Formula & Symmetry & Functional & Result & experiment \\
\hline
Heusler Co2MnSi & Fm-3m & r²SCAN+rVV10 & m$_{spin}$(Co) 1.09 Bohr magnetons; m$_{spin}$(Mn) 3.06 Bohr magnetons & ordered moment = 0.75 μB (Heusler, for Co), ordered moment = 3.6 μB (L21, for Mn) \\
epsilon-CoSi & - & HSE06 hybrid DFT & m$_{spin}$(Co) 1.17 Bohr magnetons & - \\
tetragonal Co$_2$B & No. 140 & vdW-DF-cx & m$_{spin}$(Co) 0.99 Bohr magnetons & ordered moment = 0.8 μB (tetragonal CuAl2-type, for Co) \\
Co2Si & Pnma & optB86b-vdW & m$_{spin}$(Co) 0.33 Bohr magnetons & - \\
cubic CoS$_2$ & No. 205 & vdW-DF2 & m$_{spin}$(Co) 0.98 Bohr magnetons & ordered moment = 0.882 μB (pyrite type, single crystal, for Co, 20 K, unpolarised neutron diffraction) \\
hexagonal YCo$_3$B$_2$ & No. 191 & BLYP & m$_{spin}$(Co) 0.00 Bohr magnetons & - \\
cubic CoSe$_2$ & No. 205 & vdW-DF2 & m$_{spin}$(Co) 1.02 Bohr magnetons & - \\
L12-ordered CoPt$_3$ & - & r²SCAN0 & m$_{spin}$(Co) 2.58 Bohr magnetons; m$_{spin}$(Pt) 0.46 Bohr magnetons & ordered moment = 1.64 μB (for Co, polarized neutron diffraction), ordered moment = 0.26 μB (for Pt, polarized neutron diffraction) \\
CdCl2-type CoCl$_2$ & - & r²SCANh & m$_{spin}$(Co) 2.66 Bohr magnetons & ordered moment = 3 μB (for Co, neutron diffraction) \\
rock-salt CoO & Fm-3m & DFT (PBE) & m$_{spin}$(Co) 2.35 Bohr magnetons & ordered moment = 3.8 μB (rock salt, for Co) \\
Heusler Co$_2$FeGe & No. 225 & r²SCANh & m$_{spin}$(Co) 1.58 Bohr magnetons; m$_{spin}$(Fe) 3.24 Bohr magnetons & ordered moment = 2.56 μB (for Fe, 5 K, powder neutron diffraction) \\
orthorhombic CoP & No. 62 & r²SCAN0 & m$_{spin}$(Co) 1.11 Bohr magnetons & - \\
Heusler Co$_2$MnSn & - & HSE06+D3 & m$_{spin}$(Co) 1.69 Bohr magnetons; m$_{spin}$(Mn) 3.96 Bohr magnetons & ordered moment = 0.75 μB (L2_1, for Co), ordered moment = 4 μB (L2_1, for Mn) \\
orthorhombic CoFe$_2$O$_4$ & No. 74 & r²SCANh & m$_{spin}$(Co) 2.56 Bohr magnetons; m$_{spin}$(Fe) 3.94 Bohr magnetons & - \\
CoGa2O4 & Imma & DFT-LDA & m$_{spin}$(Co) 2.39 Bohr magnetons & - \\
C15 TaCo$_2$ & - & AM05 & m$_{spin}$(Co) 0.31 Bohr magnetons & - \\
tetragonal CoGa$_3$ & No. 136 & vdW-DF3-opt2 & m$_{spin}$(Co) 0.00 Bohr magnetons & - \\
CoCO3 & R-3c & revTPSS & m$_{spin}$(Co) 2.54 Bohr magnetons & - \\
orthorhombic BaCoF$_4$ & No. 36 & PBE0 & m$_{spin}$(Co) 2.63 Bohr magnetons & ordered moment = 3.4 μB (for Co, 4.7 K) \\